When Co3NiAl4 in Im-3m is calculated with revTPSS, the density of states within about 0.4 eV of the Fermi level is 0.463 states/eV per atom, the spin polarisation near the Fermi level is 26.79 % and the largest spin moment on one atom is 0.366 μB.
When rutile ZnF2 in P42/mnm is calculated with PBEsol (remark: without LO-TO splitting), the highest zone-center phonon frequency is 508 cm-1. In the lab, it shows a highest zone-centre phonon of 522 cm⁻¹ (polarized Raman scattering at room temperature).
When BiGaN2 in P-4m2 is calculated with PBEsol, the volume is 15 Å³/atom.
When KZnP in P63/mmc is calculated with r2SCAN, the lattice constant a is 4.060 Å, the lattice constant c is 10.16 Å, the density is 3.102 g/cm³ and the mean distance to the nearest neighbour is 2.715 Å. In experiments on it, a = 4.09, c = 10.14 Å (diffraction).